Computed values

* CdMoF6 (space group R-3), (0001)-plane biaxial strain: -0.8%: GGA-PBEsol magnetic moment 0.25 μB/atom
* Fe3Co2PdNi6 (space group Pm): WC magnetic moment 1.25 μB/atom
* VSnO4 (space group Pmn21): HSE magnetic moment 0.17 μB/atom
* CaCu3O4 (space group Cmmm), uniaxially strained by -1% along [010]: HSE (remark: doubtful) magnetic moment 0.12 μB/atom
* V2Fe2PtNi3 (space group I4mm): r²SCAN magnetic moment 0.88 μB/atom
* Ta2WFe (space group P4/mmm), ↑↓↑↓ spin stacking of (001) planes: LDA magnetic moment 0.00 μB/atom
* Fe3B (space group I-42m), -3.6% (100) biaxial strain, out-of-plane dimension fixed: r²SCAN magnetic moment 1.54 μB/atom
* calcite-type FeBO3 (space group R-3c), +2% [0001] uniaxial strain, lateral dimensions fixed: r²SCAN+rVV10 magnetic moment 0.00 μB/atom
* Cr2Pt9Cu (space group I4/mmm), I4/mmm chemical order, 56% hetero-pairs: GGA-PBEsol magnetic moment 0.37 μB/atom
* Fe3Pt2Ni5 (space group P3m1): GGA-PBEsol magnetic moment 1.17 μB/atom
* ordered VS1.5Se0.5 (space group P3m1): vdW-DF-cx magnetic moment 0.25 μB/atom
* V2MoS4Se2 (space group P3m1): OFR2 magnetic moment 0.20 μB/atom
* Ba2IrCuO6 (space group I4/m): GGA-PBEsol (remark: doubtful: a missing or small moment may come from starting with too little spin, or none) magnetic moment 0.00 μB/atom
* GdCoPb5 (space group P4/mmm), +2% (001) biaxial strain, out-of-plane dimension fixed: r²SCAN magnetic moment 1.21 μB/atom
* hcp Ni: r²SCAN magnetic moment 0.73 μB/atom; vs lab value: Ni (fcc, Fm-3m): saturation moment per atom 0.62 μB
* Co2Nb3Ge4 (space group C2/m), on the lattice of Co2Hf3Ge4: GGA-PBEsol magnetic moment 0.11 μB/atom
* MnReB8 (space group P2/m), on the lattice of MnFeB8: LDA magnetic moment 0.04 μB/atom
* Co4Al3Ni (space group Immm): r²SCAN magnetic moment 0.73 μB/atom
* Co (space group Fm-3m): PBEsol+SOC magnetic moment 1.63 μB/atom; vs lab value: saturation moment per atom 1.7 μB (close-packed cubic)
* mu-Nb6Fe7 (space group R-3m): MS-B86bl magnetic moment 0.81 μB/atom
* RbCuMnTe2 (space group I-4m2): r²SCAN magnetic moment 1.00 μB/atom
* Mo3VS8 (space group P-6m2), under 4.5 GPa pressure: rev-vdW-DF2+SOC magnetic moment 0.04 μB/atom
* Fe5CoRh2 (space group I4/mmm), -0.75% biaxial strain in the (001) plane: LDA magnetic moment 2.13 μB/atom
* ThMn2Si2 (space group I4/mmm), spin spiral, turn angle 120°: LDA magnetic moment 0.00 μB/atom
* PuGe3 (space group P4/mmm): LDA magnetic moment 0.00 μB/atom
* MnAl (space group Pm-3m), -1.5% uniaxial strain along [111]: r²SCAN magnetic moment 1.57 μB/atom
* PdFeCoNi (space group Pmmm), at 3 GPa: LAK (remark: doubtful: the run may have ended in a false, metastable or unconverged electronic or spin state) magnetic moment 0.55 μB/atom; vs lab value: Fe0.25Co0.25Ni0.25Pd0.25 (alloy, Fm-3m) at ambient pressure: saturation moment per atom 1.478 μB (magnetization isotherm at 50 K)
* Na2ScRuO6 (space group P4/mmm), P4/mmm order with 67% unlike pairs: r²SCAN magnetic moment 0.09 μB/atom
* Sr2RhFeGe2 (space group P-4m2), on the lattice of Sr2RhFeSi2: GAM magnetic moment 0.42 μB/atom
* Nb2VSnSe8 (space group P3m1): rev-vdW-DF2 magnetic moment 0.09 μB/atom
* K3OsS4 (space group I4/mmm), lattice fixed to that of Rb3OsS4: TASK magnetic moment 0.13 μB/atom
* FeSe (space group P63/mmc): LDA+SOC magnetic moment 0.75 μB/atom